DFT results

When β1-NiZn is calculated with LDA, the atomic volume is 11.0 A^3/atom. In experiments on it, the volume is 12.19 Å³/atom (diffraction).
We ran rigid-ion Morse (force field) on MgO3Sn in R32, rhombohedral and found that its atomic volume is 11.4 A^3/atom.
We ran PBEsol on HfO6SnZn2 in R3, rhombohedral and found that its atomic volume is 11.4 A^3/atom.
We ran rigid-ion Morse (force field) on ordered Ba0.5Sr0.5TiO3 in Fm-3m, cubic and found that its atomic volume is 12.5 A^3/atom.
When Si2SrZn2 in Imm2, orthorhombic is calculated with MACE-MPA-0 (machine-learned potential), the atomic volume is 19.7 A^3/atom.
We ran MACE-MPA-0+D3(BJ) (machine-learned potential) on Pb2ZrTiO6 in P4mm and found that its atomic volume is 13.8 A^3/atom.
We ran PBEsol on Cu2SSe3SnZn in P1, triclinic and found that its atomic volume is 21.9 A^3/atom.
We ran rigid-ion Morse (force field) on ordered Sn0.75Ge0.25O2 in I-42m, tetragonal and found that its atomic volume is 11.2 A^3/atom.
When GeNiPt in Pmmn, orthorhombic is calculated with PET-OMat-S (machine-learned potential), the atomic volume is 14.2 A^3/atom.
When InN6Sc5 in Cmmm, orthorhombic is calculated with MACE-MPA-0 (machine-learned potential), the atomic volume is 11.7 A^3/atom.
We ran PBEsol on B1 SSc and found that its atomic volume is 17.1 A^3/atom. When it is measured, the volume is 17.23 Å³/atom (diffraction).
We ran PET-MAD-S 1.6 (machine-learned potential) on CsTlClI in P4mm and found that its atomic volume is 45.9 A^3/atom.